{"formula": "AgK2P", "sg": "#63", "xc": "PBEsol0", "theoretical minimum direct energy gap [eV]": 2.448}
{"formula": "KTaO3", "sg": "Pm-3m", "case": "at 2 GPa", "experimental value": "KTaO3 (Pm-3m) at ambient pressure: smallest direct gap 4.35 eV (single crystal, spectroscopic ellipsometry)", "xc": "HSE06@PBE", "theoretical minimum direct energy gap [eV]": 4.584}